corundum-type Mg4Ta2O9 in P-3c1, at 3 GPa
functional: HSE06+BSE
binding energy of the lowest direct exciton: 1.037 eV
energy of the lowest bright exciton: 5.138 eV
refractive index at 589 nm with excitons: 1.999

CaTiSiGeO7 in P1
functional: HSE06+BSE
binding energy of the lowest direct exciton: 1.251 eV
energy of the lowest bright exciton: 3.824 eV
refractive index at 589 nm with excitons: 2.026

LaScWO6 in P312
functional: G0W0+BSE
remark: doubtful
binding energy of the lowest direct exciton: 0.971 eV
energy of the lowest bright exciton: 4.493 eV
refractive index at 589 nm with excitons: 2.201

anatase TiO2 in I41/amd, -1.5% uniaxial deformation along [100]
functional: HSE06+BSE
binding energy of the lowest direct exciton: 0.371 eV
energy of the lowest bright exciton: 3.713 eV
onset of strong absorption (10 per μm): 3.567 eV
reflectance at 589 nm: 19.08 %
refractive index at 589 nm: 2.551
measured: TiO2 (I41/amd): exciton binding 0.18 eV (for the direct exciton, relative to the direct gap, at 20 K, by photoemission and ellipsometry, on an n-doped single crystal); unstrained TiO2 (anatase, I41/amd): refractive index 2.54 (at 589 nm, mean of principal indices)

Ba2SrUO6 in Fm-3m
functional: HSE06+BSE
remark: doubtful
binding energy of the lowest direct exciton: 1.772 eV

CF4 in Cmc21, 3 GPa
functional: HSE06+BSE
binding energy of the lowest direct exciton: 3.458 eV
energy of the lowest bright exciton: 9.808 eV
refractive index at 589 nm with excitons: 1.392

CH5NO2 in Pc, at 2 GPa
functional: HSE06+BSE
binding energy of the lowest direct exciton: 3.355 eV
refractive index at 589 nm with excitons: 1.631

KNa2VO4 in I-42m
functional: HSE06+BSE
binding energy of the lowest direct exciton: 2.823 eV
energy of the lowest bright exciton: 3.163 eV
refractive index at 589 nm with excitons: 1.747

CIN in Pmmn
functional: HSE06+BSE
binding energy of the lowest direct exciton: 2.011 eV
refractive index at 589 nm with excitons: 1.907

Cs3AlF6 in I4/m
functional: G0W0+BSE
binding energy of the lowest direct exciton: 1.269 eV
refractive index at 589 nm with excitons: 1.479

KCN in R3m
functional: HSE06+BSE
binding energy of the lowest direct exciton: 2.693 eV
energy of the lowest bright exciton: 4.604 eV
refractive index at 589 nm with excitons: 1.633
measured: KCN (cubic, Fm-3m): refractive index 1.41 (at 589 nm)

PSF3 in Pmn21, 8 GPa
functional: HSE06+BSE
binding energy of the lowest direct exciton: 2.221 eV
energy of the lowest bright exciton: 4.152 eV
refractive index at 589 nm with excitons: 1.749